When TaNbS$_{4}$ [P2/m] is calculated with r²SCAN+D3(BJ), the atomic volume is 19.8 Å3/atom.
We ran PBEsol on Cu2CdSnTe4 [P1] (remark: doubtful: it relaxed to a cell whose proportions differ from the given one's by over 8%) and found that its atomic volume is 29.5 Å3/atom.
When Ca$_{4}$PbO$_{5}$ [I4] is calculated with SevenNet-0 (machine-learned potential), the atomic volume is 15.1 Å3/atom.
When MgAu$_{2}$F$_{8}$ [I422] is calculated with PET-MAD-S 1.6 (machine-learned potential), the atomic volume is 13.3 Å3/atom. Experiment gives MgAu2F8 (P21/c) a volume of 14.02 Å³/atom (diffraction).
We ran r2SCAN on MgZnO$_{2}$ [Cm] (-0.8% (001) biaxial strain) and found that its atomic volume is 11.7 Å3/atom.
When Pt2AgNiSi4 [Pm] (+1.5% biaxial strain in the (001) plane) is calculated with PBEsol, the atomic volume is 14.7 Å3/atom.
When cesium germanium tribromide (CsGeBr$_{3}$) [P4/mmm] is calculated with PET-OMAD-S (machine-learned potential), the atomic volume is 32.7 Å3/atom.
We ran r2SCAN on LaInSe$_{2}$ [R3m] and found that its atomic volume is 32.3 Å3/atom.